First-principles data

YTi2AlN4 (space group P-42m) by PET-MAD-S 1.6 (machine-learned potential) -> Hill-averaged shear modulus G_H 71.95 GPa, VRH Young's modulus 190.0 GPa, highest Gamma-point phonon wavenumber of the calculated cell 650.8 cm⁻¹, ΔH_mix relative to Y3AlN4 (P-43m) and Ti3AlN4 (P-43m) 31.54 meV per atom, Voigt-Reuss-Hill Poisson ratio ν_VRH 0.320, longitudinal sound speed in the polycrystalline material 7.958 km/s
ordered Mg0.75Cd0.25O (space group Pm-3m, no. 221) by PBEsol -> Hill-averaged shear modulus G_H 90.04 GPa, VRH Young's modulus 226.2 GPa, ΔH_mix relative to MgO (Fm-3m) and CdO (Fm-3m) 125.9 meV per atom, Voigt-Reuss-Hill Poisson ratio ν_VRH 0.256, longitudinal sound speed in the polycrystalline material 7.506 km/s, transverse acoustic velocity v_T in polycrystalline form 4.298 km/s
RuCoZnGe (space group F-43m, no. 216) by MACE-MPA-0 (machine-learned potential) -> Hill-averaged shear modulus G_H 66.08 GPa, VRH Young's modulus 177.7 GPa, elastic stiffness constant C11 268.8 GPa, elastic stiffness constant C12 150.9 GPa, elastic stiffness constant C44 71.32 GPa, Voigt-Reuss-Hill Poisson ratio ν_VRH 0.344
CrTaO4 (space group Cmmm, no. 65) by PET-OMat-S (machine-learned potential) -> Hill-averaged shear modulus G_H 90.66 GPa, VRH Young's modulus 236.8 GPa, Voigt-Reuss-Hill Poisson ratio ν_VRH 0.306, longitudinal sound speed in the polycrystalline material 6.677 km/s, transverse acoustic velocity v_T in polycrystalline form 3.529 km/s, Debye characteristic temperature from elastic data 523.5 K; vs expt.: CrTaO4 (alloy, P42/mnm): shear modulus = 107 GPa, Young's modulus = 268 GPa